DFT results

Compound, Space group, Case, Functional, Remark, Result, lab value
NaBGeO4, I-4, -, HLE17, -, mean electron effective mass 0.66 m_e, -
K2ThCu2S4, C2/m, +0.5% biaxial strain in the (100) plane, CAM-B3LYP+SOC, -, calculated smallest direct gap 4.855 eV, unstrained K2ThCu2S4 (C2/m): band gap = 2.17 eV (optical measurement)
Rh2Pd3, I4/mmm, -, r2SCAN+rVV10, "doubtful: the cells may be in different spin or electronic states, so their differences needn't come from the stated change", density of states within about 0.2 eV of the Fermi level 1.755 states/eV per atom, -
PtSSe, "C2/m, monoclinic", +2.4% (100) biaxial strain, rVV10, -, "energy relative to the unstrained cell 12.98 meV/atom; mean in-plane stress, positive in tension 3.841 GPa", -
Li2GaO2F, P-3m1, -, PET-OMAD-S (machine-learned potential), without LO-TO splitting, highest zone-center phonon frequency 616 cm-1, -
CaSnTe2, P4/mmm, -, GGA-PBEsol, without LO-TO splitting, highest zone-center phonon frequency 172 cm-1, -
RbSnGaF6, "P1, triclinic", -, GGA-PBEsol, -, shear modulus (Hill average) 11.40 GPa; Young's modulus (Hill average) 28.35 GPa; Poisson's ratio (Hill average) 0.244; longitudinal speed of sound in a polycrystal 2.791 km/s; transverse speed of sound in a polycrystal 1.625 km/s, -
Na2ThAs2, P-3m1, -, vdW-DF-cx, -, bulk modulus 44 GPa, -
Pt2AuCu, "P4/mmm, tetragonal", -, HSE, -, lowest optical phonon at the zone centre (negative if imaginary) 98.18 cm⁻¹, -
La2CuSi, "Fm-3m, cubic", -, BLYP, without LO-TO splitting, highest zone-center phonon frequency 181 cm-1, -
Lu2Pt2Al, "Immm, orthorhombic", -, SevenNet-l3i5 (machine-learned potential), -, shear modulus (Hill average) 28.17 GPa; Young's modulus (Hill average) 78.23 GPa; Poisson's ratio (Hill average) 0.389; longitudinal speed of sound in a polycrystal 3.505 km/s; transverse speed of sound in a polycrystal 1.496 km/s; elastic Debye temperature 184.7 K, -
Sc2Zr2Cu, "I4/mmm, tetragonal", -, r²SCAN, -, formation energy -0.09 eV/atom, -
GaAlNP, Cc, -, PET-OMat-S (machine-learned potential), -, volume 15.3 Å³/atom, -
ordered Al0.25Ga0.75Sb0.75As0.25, "Pm, monoclinic", -, SevenNet-l3i5 (machine-learned potential), -, formation energy -0.18 eV/atom, -
Ba6ZrTe3Se5, "Fmm2, orthorhombic", -, r²SCAN, -, density 4.716 g/cm³; mean distance to the nearest neighbour 3.089 Å; lattice constant a 13.17 Å; lattice constant b 13.51 Å; lattice constant c 13.40 Å; mean distance from the Te site to its first shell of neighbours 3.012 Å, -
GeBi2Te4, "R-3m, rhombohedral", -, optB88-vdW, doubtful: it includes the strain energy of another functional's geometry, formation energy -0.19 eV/atom, formation enthalpy = -0.169 eV/atom